Fe-Pd compound Fe7Pd2 (No. 164) by GGA-PBEsol -> ΔEf 0.10 eV/atom
lanthanum ruthenium indium boride LaRu2In2B (No. 123) by BEEF-vdW -> volume 19.2 A^3/atom
NiWO4 (P2/c), +2% biaxial strain in the (010) plane by WC -> largest atomic spin magnetic moment 1.557 μB; vs experimental value: NiWO4 (P2/c): ordered moment = 2.25 μB (for Ni, by neutron diffraction, on a single crystal)
beta-HgS (F-43m) by PET-OMAD-S (machine-learned potential) -> ΔEf -0.19 eV/atom; vs experimental value: formation enthalpy = -53.6 kJ/mol, or -0.278 eV/atom (metacinnabar, 298.15 K)